Task: estimate the GFN1-xTB (tight binding) result for Si2CGe (P3m1).
Answer: density of states within about 0.4 eV of the Fermi level 0.108 states/eV per atom

Q: What does GGA-PBEsol give for the (100) surface of Ni3Sb (Pmmn) (4.2 Å film)?
A: The mean distance to the nearest neighbour is 2.495 Å, the distance between the film's outermost nuclei is 2.487 Å and the shortest distance between two atoms is 2.457 Å.

Task: estimate the PBE+D3(BJ) result for an isolated sheet of γ-GaSe (3L).
Answer: ionization potential 5.32 eV
Measurements on GaSe (P-6m2) find an ionisation energy of 5.4 eV (ultraviolet photoemission in ultrahigh vacuum).

Q: What does GGA-PBE give for Zn3Si2GeN6(10-10) (P31m) (thickness t = 9.4 Å)?
A: The electron affinity is 4.43 eV.

Task: estimate the HSE result for Pb2MoWO8 (I-4).
Answer: calculated band gap 3.82 eV

Q: What does LDA give for the Vac_H⁰ defect (site 2 of 2) in Mg3CdH5F3 (Amm2) (supercell size: 24 atoms) (remark: doubtful: the moment doesn't fit the electron count, so bands are partly filled on this k-mesh)?
A: The net spin moment of the cell is 0.719 μB and the largest spin moment on one atom is 0.084 μB.

Task: estimate the PBE+D3(BJ) result for an isolated sheet of HfSSe (P3m1) (5L).
Answer: electron affinity 5.11 eV

Q: What does MS2 give for a sheet of PbZnSe2 (R3m) (1 layer)?
A: The electron affinity is 4.49 eV.